| Crystal | Symmetry | System | experimental value | Method | Volume per atom [Å³/atom] |
|---|---|---|---|---|---|
| Al1 In1 O6 Sn2 | R3 | (0001)-plane biaxial strain: -0.5% | - | DFT-PBEsol | 12 |
| Cd1 O6 Si2 Zn1 | R3 | - | - | MACE-MPA-0 (machine-learned potential) | 11 |
| Pt | Fm-3m | - | volume 15.09 Å³/atom (diffraction) | DFT-PBE | 16 |
| Cd3 S4 Se2 Zn3 | P3m1 | (0001)-plane biaxial strain: -1% | - | Stillinger-Weber (force field) | 23 |
| WC-type VN | - | - | VN (Fm-3m): volume 8.82 Å³/atom (293 K, diffraction) | DFT (r2SCAN) | 9 |
| TiP-type ZrAs | - | - | volume 20.16 Å³/atom (diffraction) | DFT (r2SCAN) | 20 |
| GeSi3 | R3m | - | - | GFN1-xTB (tight binding) | 23 |
| Bi1 Ca2 O6 Ta1 | I4/m | - | - | PET-OMat-S (machine-learned potential) | 14 |
| AlGa3Sb4 | P3m1 | at 6 GPa | - | DFT-PBE | 27 |
| spinel MgSc2S4 | - | (001)-plane biaxial strain: +3% | unstrained MgSc2S4 (Fd-3m): volume 21.43 Å³/atom (diffraction) | PET-OMat-S (machine-learned potential) | 22 |
| Hf1 N3 Nb1 V1 | Imm2 | - | - | DFT-PBEsol | 10 |
| Al3 C5 Ti3 | P6_3/mmc | - | - | DFT-PBEsol | 11 |
| Ge6 Hf4 Ni7 | Im-3m | -0.8% uniaxial deformation along [001] | - | DFT-PBEsol | 14 |
| Ge5 Si1 | Imm2 | (001)-plane biaxial strain: +0.5% | - | GFN1-xTB (tight binding) | 24 |
| Al1 B1 N1 P1 | P-6m2 | - | - | PBE+D3(BJ) | 14 |
| Nb4AsP3 | Cm | - | - | PET-OMAD-S (machine-learned potential) | 16 |